1. tetragonal BaCaRuO4 [No. 107]: vdW-DF-cx calculated band gap 0.0 eV
2. trigonal GeSi5 [No. 156], under uniaxial strain of -2% in the [0001] direction: GFN1-xTB (tight binding) cell volume per atom 22 Å³ per atom
3. SnSi3CGe3 [Cm], -1.5% biaxial strain in the (001) plane: PET-MAD-S 1.6 (machine-learned potential) strain energy 4.931 meV per atom, average in-plane stress (σ_xx + σ_yy)/2 (tensile > 0) -2.698 GPa
4. vacancy-ordered double perovskite cesium hexabromostannate [No. 225]: PBE+D3(BJ) heat of formation -1.5 eV per atom
5. 4H-silicon carbide, at 12 GPa: DFT (PBEsol) cell volume per atom 10 Å³ per atom; vs observed: SiC (24-layer polytype, R3m) at ambient pressure: volume = 10.37 Å³/atom (diffraction)
6. monoclinic Hf2ZrTiO8 [No. 6]: DFT (PBEsol) (remark: doubtful) direction-averaged hole mass m_h (harmonic mean) 1.448 m₀
7. HfZr2SiO8 [Amm2]: DFT (PBE) heat of formation -3.1 eV per atom
8. MgCu2VO4 [P-6m2]: DFT (PBE) cell volume per atom 12 Å³ per atom
9. beta-cristobalite SiO2 [I-42d]: DFT (PBE) unit-cell parameter a 5.042 Å, cell parameter along the c axis 7.383 Å, crystallographic density D_x 2.127 g/cm3, mean nearest-neighbour distance 1.626 Å, minimum distance from Si to its nearest neighbors 1.626 Å, longest Si bond length in the first coordination shell 1.626 Å; vs observed: a = 5.07, c = 7.17 Å (β-cristobalite); SiO2 (hexagonal): density = 2650 kg/m³ (298 K)
10. orthorhombic scandium tantalate [No. 65], -3.6% (001) biaxial strain: PBE0 calculated min. direct gap 4.919 eV
11. HfO2 [Pca21], -2.4% uniaxial strain along [010]: DFT (PBEsol) longest O bond length in the first coordination shell 2.217 Å, mean strain normal to the load axis 0.689 %
12. γ-indium monoselenide [No. 160], at 4.5 GPa: PET-OMAD-S+D3(BJ) (machine-learned potential) lowest zone-center optical phonon frequency (negative if imaginary) 49.12 cm^-1
13. monoclinic WPt3Si4 [No. 6]: PET-OMAD-S (machine-learned potential) cell volume per atom 15 Å³ per atom
14. orthorhombic ScPb2NbO6 [No. 38]: DFT (PBE) direction-averaged hole mass m_h (harmonic mean) 0.632 m₀
15. h-boron nitride [No. 194], under uniaxial strain of +1% in the [11-20] direction: HSE06@PBE calculated min. direct gap 4.824 eV; vs observed: BN (hexagonal (h-BN), P63/mmc): smallest direct gap = 6.4 eV (film, 300 K, photocurrent spectroscopy)
16. monoclinic RuRh3Co2 [No. 12], +1.2% (001) biaxial strain: DFT (PBEsol) longest Ru bond length in the first coordination shell 2.664 Å, strain along the (001) plane normal -0.554 %
17. W2PtAl5 [P4/mmm]: PET-OMat-S (machine-learned potential) C44 72.82 GPa
18. MgSiO3 [C2/m], +2.25% uniaxial strain along [010]: HSE06@PBE calculated min. direct gap 6.311 eV; vs observed: unstrained MgSiO3 (enstatite, Pbca): band gap = 8.8 eV (300 K, normal-incidence specular reflectance)
19. tetragonal bismuth antimonate [No. 115]: optB88-vdW cell volume per atom 14 Å³ per atom; vs observed: BiSbO4 (C2/c): volume = 12.86 Å³/atom (293 K, diffraction)
20. double perovskite Cs2AgInBr6 [Fm-3m], at 4.5 GPa: PBE0 calculated band gap 1.8 eV; vs observed: Cs2AgInBr6 (Fm-3m) at ambient pressure: optical gap = 2.36 eV (powder, diffuse reflectance)
21. MgSnO2 [Imma], -2.4% uniaxial strain along [010]: r²SCAN+D3(BJ) (remark: doubtful) average electron effective mass 0.93 m₀
22. rhombohedral Co3GeSnS2 [No. 166], -1.5% (0001) biaxial strain: DFT (PBEsol) cell volume per atom 14 Å³ per atom
23. rhombohedral PbCdSe2 [No. 166]: DFT-LDA C44 34.90 GPa, ν (Hill average) 0.315, longitudinal sound velocity v_l (polycrystalline) 3.600 km s⁻¹, polycrystalline transverse sound velocity 1.871 km s⁻¹, Θ_D (elastic) 214.9 K
24. tetragonal Mg3ZnS4 [No. 123]: optB88-vdW cell volume per atom 18 Å³ per atom
25. LaYO3 [P3m1], +1% biaxial strain in the (0001) plane: GW (G0W0 from PBE) calculated min. direct gap 5.999 eV
26. gamma-silicon nitride, +0.8% (001) biaxial strain: GFN1-xTB (tight binding) cell volume per atom 9 Å³ per atom; vs observed: unstrained Si3N4 (P63/m): volume = 10.39 Å³/atom (200 K, diffraction)
27. trigonal Ga2PAs [No. 156]: DFT (PBEsol) heat of formation -0.3 eV per atom
28. PtPdNi2Si4 [Pm], -2% biaxial strain in the (010) plane: SevenNet-0 (machine-learned potential) cell volume per atom 14 Å³ per atom
29. ferroelectric lithium niobate, +3% (0001) biaxial strain: GW (G0W0 from PBE) calculated min. direct gap 4.911 eV; vs observed: unstrained LiNbO3 (R3c): smallest direct gap = 3.8 eV (single crystal, optical absorption)
30. tetragonal SrCaZr2O6 [No. 123]: r2SCAN meta-GGA (remark: doubtful) direction-averaged hole mass m_h (harmonic mean) 1.299 m₀
31. tetragonal barium carbide [No. 139], at the lattice parameters of SrC2: rSCAN (remark: without LO-TO splitting) highest phonon wavenumber at q = 0 (without LO–TO splitting) 1970 cm^-1
32. cubic Sc3LaC [No. 221]: DFT-LDA (remark: without LO-TO splitting) highest phonon wavenumber at q = 0 (without LO–TO splitting) 397 cm^-1